Calculated properties

- tetragonal CoFeMn in I4mm, no. 107, uniaxial [110] strain of -2%: BLYP (remark: doubtful) electronic density of states near the Fermi level (within about 0.2 eV) 1.603 states/eV per atom, mean magnitude of the group velocity on the Fermi surface 2.399 10⁵ m/s, spin polarisation near the Fermi level -30.45 %, largest on-site spin moment 1.989 μ_B, ΔE vs. the undeformed cell 1.666 meV/atom, uniaxial stress σ (positive in tension) -2.386 GPa
- NiFe in C2/m, +0.75% biaxial strain in the (100) plane: DFT-PBE atomic volume 11 Å^3/atom; vs experiment: unstrained NiFe (P4/mmm): volume = 11.49 Å³/atom (diffraction)
- 4H-C, uniaxial [0001] strain of -0.8%: GW (G0W0@PBEsol) theoretical VBM–CBM gap 5.7 eV; vs experiment: unstrained C (phase not stated): band gap = 5.5 eV (293 K, insulating carbon)
- Y3Ni4Ge4 in Immm: DFT-PBE largest on-site spin moment 0.000 μ_B
- cubic ordered KTa<sub>0.5</sub>Nb<sub>0.5</sub>O<sub>3</sub> in Fm-3m, no. 225, pressurized to 7.5 GPa: DFT (LDA) atomic volume 12 Å^3/atom
- tetragonal SiTa<sub>2</sub> in I4/mcm, no. 140, +2% equibiaxial strain in (100): DFT (LDA) unit cell dimension c 5.109 Å, theoretical density 13.64 g/cm³, avg. NN distance r<sub>NN</sub> 2.592 Å, distance from silicon to the closest atom in its first coordination shell 2.554 Å, maximum first-shell Si–neighbour separation r<sub>max</sub> 2.621 Å, out-of-plane strain normal to (100) -1.839 %; vs experiment: unstrained SiTa2 (tetragonal, I4/mcm): a = 6.145, c = 5.029 Å, density = 13.54 g/cm³ (theoretical density)
- rhombohedral Al<sub>2</sub>O<sub>6</sub>PbZr in R32, no. 155, pressurized to 4.5 GPa: DFT-PBEsol lattice parameter a 5.259 Å, unit cell dimension c 12.74 Å, theoretical density 7.316 g/cm³, avg. NN distance r<sub>NN</sub> 1.957 Å, mean distance d<sub>avg</sub> of the 3 nearest atoms from the Pb site 2.383 Å
- MgHfFe2Pt2 in Imm2, +2% biaxial strain in the (001) plane: DFT-PBE lattice parameter a 4.926 Å, cell length b 5.487 Å, unit cell dimension c 7.133 Å, theoretical density 12.14 g/cm³, avg. NN distance r<sub>NN</sub> 2.638 Å, distance from platinum to the closest atom in its first coordination shell 2.560 Å
- rhombohedral BGaP<sub>2</sub> in R3m, no. 160, -0.8% equibiaxial strain in (0001): r²SCAN+D3(BJ) electron effective mass 0.31 m_e
- monoclinic Hf<sub>2</sub>NiSi<sub>4</sub>Zr in Pm, no. 6, uniaxial [010] strain of -1%: optB88-vdW theoretical VBM–CBM gap 0.0 eV
- trigonal Co<sub>2</sub>N<sub>3</sub> in P-3m1, no. 164: DFT (r2SCAN) (remark: doubtful: it includes the strain energy of another functional's geometry) formation energy 0.5 eV per atom
- rhombohedral ordered InAl<sub>0.5</sub>Ga<sub>0.5</sub>O<sub>3</sub> in R3, no. 146: DFT-PBE formation energy -1.9 eV per atom
- Al2NP in P3m1, +2.4% biaxial strain in the (10-10) plane, other dimensions held: SCAN ΔE vs. the undeformed cell 14.28 meV/atom, mean in-plane stress (negative in compression) 6.647 GPa
- CuZnO2 in P3m1, on the lattice of CdZnO2: DFT (r2SCAN) (remark: doubtful: a control may not isolate what it is meant to, or may not be quite as described) electronic density of states near the Fermi level (within about 0.4 eV) 0.303 states/eV per atom, spin polarisation near the Fermi level -53.09 %, largest on-site spin moment 0.745 μ_B
- cubic F<sub>6</sub>Mn<sub>3</sub>O<sub>6</sub>P<sub>4</sub> in I-43m, no. 217: PBE+U magnetic moment per atom 0.3 μB per atom
- orthorhombic N<sub>2</sub>OTi<sub>2</sub> in Cmc2<sub>1</sub>, no. 36: DFT-PBE atomic volume 17 Å^3/atom